Computed values

hexagonal CW, (0001) biaxial strain, ε = -1% | DFT (PBE) | atomic volume 10.4 Å3/atom [experiment: unstrained CW (P-6m2): volume 10.38 Å³/atom (300 K, diffraction)]
rhombohedral ordered W0.25Mo0.75 (R-3m, #166) | PET-MAD-S 1.6 (machine-learned potential) | atomic volume 15.9 Å3/atom
monoclinic O2Si (C2/c, #15), (001) biaxial strain, ε = -2.25% | CHGNet 0.3.0 (machine-learned potential) | atomic volume 15.5 Å3/atom [experiment: unstrained O2Si (C2/c): volume 17.22 Å³/atom (diffraction)]
rock-salt SbSc | r2SCAN+SOC | atomic volume 25.4 Å3/atom [experiment: volume 25.14 Å³/atom (diffraction)]